Calculated properties

Formula  Symmetry  Case  Theory  Result  lab value
NiPdTe  Pnma  -  r²SCAN  formation energy from the elements -0.24 eV atom⁻¹  -
Ru2CaP2  I4/mmm, tetragonal  -  linear response in r²SCAN  electron-phonon interaction constant λ 0.29  -
VBiCa2O6  Cmc21, orthorhombic  -  r²SCAN  maximum zone-center phonon frequency without the nonanalytic correction 859 cm^-1; Raman shift of the strongest line from 700 to 1400 cm⁻¹ 849 cm^-1; scattering efficiency S of the strongest band at Raman shifts from 700 to 1400 cm⁻¹ 214.7 10⁻⁹ per cm and steradian; total Raman dS/dΩ (non-LO modes, 700–1400 cm⁻¹) 235.7 10⁻⁹ per cm and steradian; area of the dominant Raman band in the 700–1400 cm⁻¹ window normalised to the whole-spectrum area 22 %  -
Pd2YSi2  I4/mmm, tetragonal  -  r²SCAN  Allen-Dynes logarithmic average frequency ωln calculated with the r2SCAN functional 16.9 meV; defect-free London length λL 42 nm; intrinsic coherence length ξ0 from r²SCAN 3467 nm; r2SCAN product λ⟨ω²⟩ of EPC constant and mean square phonon frequency 205 meV²  -
Ni2Si  Fm-3m  -  r²SCAN  formation energy from the elements -0.38 eV atom⁻¹  Ni2Si (anti-PbCl2 type, low-temperature form, Pnma): formation enthalpy = -132 kJ/mol, or -0.455 eV/atom (298 K)
Li3PO4  Pnma  -  r²SCAN  average volume per atom 9.8 Å³/atom  volume = 9.93 Å³/atom (diffraction)
CuPdNa2H6  Fm-3m, cubic  -  GGA-PBEsol  theoretical bandgap energy 0.00 eV  -
W3SiP2  Amm2, orthorhombic  wavelength: 633, thickness: 10  r²SCAN, from the optical spectrum  intraband plasma energy ħω_p 5.30 eV  -
CdB21N21  P3, trigonal  -  r²SCAN+D4  magnetization M 0.00 Bohr magnetons per atom  -
ScIrSn  Pnma  -  r²SCAN  average volume per atom 19.5 Å³/atom  -
Sn4O9P2  I-4, tetragonal  -  r²SCAN with independent particles and HSE06's gap, at long wavelengths  long-wavelength birefringence in the independent-particle approximation 0.011; static refractive index in the independent-particle approximation 1.97  -
Te2Cl  Cmcm  -  r²SCAN+D4  average volume per atom 31.8 Å³/atom  -
TlPbBr2Cl  Cmcm  -  r²SCAN+rVV10  D_calc 6.18 g/cm³; E_hull (compound itself excluded from the hull) 19 meV per atom; crystal binding energy relative to isolated atoms 3.08 eV atom⁻¹  -
Y2SiCl2  R-3m, rhombohedral  temperature: 600, doping: 20  r²SCAN's bands with HSE06's correction to the gap (with spin-orbit coupling)  theoretical Eg with SOC (negative values indicate band overlap) 0.32 eV  -
Pb2Ta2O7  Cmc21  -  HSE06, of the electrons alone, at long wavelengths  linear birefringence 0.027; refr. index 2.226  -
TlOBr  R-3m, rhombohedral  -  HSE06  theoretical bandgap energy 1.22 eV  -
Cd7Sc  Cmcm, orthorhombic  -  r²SCAN  D_calc 8.06 g/cm³; E_hull (compound itself excluded from the hull) -8 meV per atom; crystal binding energy relative to isolated atoms 1.57 eV atom⁻¹; electronic DOS g(EF) 0.42 per eV per atom  -
Cd2CuMg3Sr3  P-62m, hexagonal  -  r²SCAN  formation energy from the elements -0.17 eV atom⁻¹  -
PaCsO3  Pm-3m, cubic  -  r²SCAN  formation energy from the elements -3.30 eV atom⁻¹  -
Al2YAsSe6  P1, triclinic  -  r²SCAN  high-frequency dielectric constant ε∞ (r2SCAN) 6.18  -
Al2MgGe2  P-3m1, trigonal  -  r²SCAN  formation energy from the elements -0.13 eV atom⁻¹  -
SrTlPS4  Pnma, orthorhombic  -  r²SCAN+rVV10  theoretical smallest direct band-gap energy Eg,dir 2.20 eV  -
CuTeI  P21/c, monoclinic  -  HSE06  theoretical bandgap energy 0.77 eV  CuTeI (I41/amd): optical gap = 1.4 eV (single crystal, 298 K, spectral reflectance)
NbCoLiSe4  R3m, rhombohedral  -  r²SCAN  D_calc 5.92 g/cm³; crystal binding energy relative to isolated atoms 4.09 eV atom⁻¹; electronic DOS g(EF) 0.505 per eV per atom  -